Simulation summary

PBEsol gives InP a volume per atom of 25.4 Å3/atom. In the lab, it shows a volume of 25.41 Å³/atom (diffraction).

r2SCAN predicts that silver subfluoride (Ag2F) (space group P-3m1) has a volume per atom of 14.8 Å3/atom. Measurements on it find a volume of 14.56 Å³/atom (diffraction).

PBE predicts that TiTaRe2 (space group #99) has a volume per atom of 15.9 Å3/atom.

r2SCAN predicts that L12 YAl3 has a volume per atom of 19.1 Å3/atom.

MEAM (force field) gives face-centered cubic Li a volume per atom of 21.3 Å3/atom. Measurements on it find a volume of 21.35 Å³/atom (diffraction).

PBEsol gives hcp Re (space group #194) a volume per atom of 14.6 Å3/atom. Experiment gives it a volume of 14.71 Å³/atom (diffraction).

PET-MAD-S 1.6 (machine-learned potential) gives CsSnAs (space group #186) a volume per atom of 36.1 Å3/atom.

r2SCAN gives ZrHfNb2N4 (space group P-6m2) a volume per atom of 11.2 Å3/atom.

LAK predicts that Ge (under biaxial strain of +1.5% in the (001) plane) has a volume per atom of 24.8 Å3/atom. When unstrained Ge (Fd-3m) is measured, the volume is 22.64 Å³/atom (298 K, diffraction).

r²SCAN+D3(BJ) predicts that CdTe (under uniaxial strain of +1.6% in the [110] direction) has a volume per atom of 34.8 Å3/atom. Experiment gives unstrained CdTe (F-43m) a volume of 34.01 Å³/atom (diffraction).

PBEsol+D3(BJ)+U gives ordered ZnS0.5Te0.5 (space group #115) (under biaxial strain of +3% in the (001) plane) a volume per atom of 22.6 Å3/atom.

PBEsol predicts that Al3N2As (space group #156) has a volume per atom of 13.5 Å3/atom.

non-SCC DFTB (tight binding) predicts that zincblende BN (under biaxial strain of +2% in the (001) plane) has a volume per atom of 6.6 Å3/atom. When unstrained BN (F-43m) is measured, the volume is 5.91 Å³/atom (diffraction).

PET-OMAD-S (machine-learned potential) gives ZnO a volume per atom of 11.8 Å3/atom. Experimentally, it has a volume of 11.90 Å³/atom (298 K, diffraction).

optB88-vdW gives δ′-LiAl3 (space group Pm-3m) a volume per atom of 16.8 Å3/atom.

optB88-vdW predicts that PbTiO3 (space group #99) (under biaxial strain of +3% in the (001) plane) has a volume per atom of 12.9 Å3/atom. In experiments on unstrained PbTiO3 (P4mm), the volume is 12.62 Å³/atom (298 K, diffraction).

GFN1-xTB (tight binding) gives c-BP (under an applied pressure of 4 GPa) a volume per atom of 11.7 Å3/atom. Experiment gives BP (F-43m) at ambient pressure a volume of 11.77 Å³/atom (diffraction).

PBEsol gives ordered Zr0.5Hf0.5C (space group #123) a volume per atom of 12.5 Å3/atom.

r2SCAN predicts that vacancy-ordered double perovskite Cs2TiCl6 (under biaxial strain of +0.8% in the (001) plane) has a volume per atom of 30.7 Å3/atom. Measurements on unstrained Cs2TiCl6 (Fm-3m) find a volume of 29.64 Å³/atom (diffraction).

LDA gives CuAl3 (space group #139) a volume per atom of 14.4 Å3/atom.

r2SCAN predicts that V3NbN4 (space group #123) has a volume per atom of 9.3 Å3/atom.

PBEsol predicts that CaCu5 (space group #191) has a volume per atom of 14.5 Å3/atom.

PBEsol predicts that otavite (CdCO3) (space group #167) has a volume per atom of 11.5 Å3/atom. When it is measured, the volume is 11.39 Å³/atom (diffraction).

PBEsol predicts that Lu (space group P63/mmc) has a volume per atom of 27.5 Å3/atom. When it is measured, the volume is 29.50 Å³/atom (diffraction).

PET-OMAD-S (machine-learned potential) predicts that SiC (space group #156) (under uniaxial strain of -1% in the [1-100] direction) has a volume per atom of 10.6 Å3/atom. Measurements on unstrained SiC (51-layer polytype, R3m) find a volume of 10.34 Å³/atom (diffraction).

PBEsol gives half-Heusler ScPdSb (space group #216) a volume per atom of 20.8 Å3/atom.

PET-OMAD-S (machine-learned potential) gives half-Heusler YNiSb (under biaxial strain of +3.6% in the (001) plane) a volume per atom of 21.7 Å3/atom. Experiment gives unstrained YNiSb (F-43m) a volume of 20.96 Å³/atom (diffraction).

PBEsol gives Cu3Au-type Pt3Pb a volume per atom of 16.7 Å3/atom. Measurements on Pt3Pb (Pm-3m) find a volume of 16.71 Å³/atom (diffraction).

PET-OMAD-S (machine-learned potential) gives RhCuAl2 (space group #123) a volume per atom of 13.0 Å3/atom.

PBE predicts that ordered Sc0.5Al0.5N (space group #156) (under biaxial strain of -3% in the (0001) plane) has a volume per atom of 12.2 Å3/atom.

PET-MAD-S 1.6 (machine-learned potential) gives stishovite (SiO2) (under uniaxial strain of -2% in the [110] direction) a volume per atom of 7.7 Å3/atom. Experimentally, unstrained SiO2 (P42/mnm) has a volume of 7.77 Å³/atom (diffraction).

PBEsol gives hcp Zn (space group #194) (under uniaxial strain of +2.4% in the [11-20] direction) (remark: doubtful: the k-mesh, or the interpolation on it, may be too coarse) a volume per atom of 14.2 Å3/atom. In experiments on unstrained Zn (P63/mmc), the volume is 15.21 Å³/atom (diffraction).